Simulation summary

When ordered In0.5Ga0.5N [R-3m] (+0.8% biaxial strain in the (10-10) plane) is calculated with r²SCANh, the calculated energy band gap is 1.65 eV. When In0.5Ga0.5N (alloy, wurtzite, P63mc) is measured, the band gap is 1.75 eV (film, 295 K, optical absorption).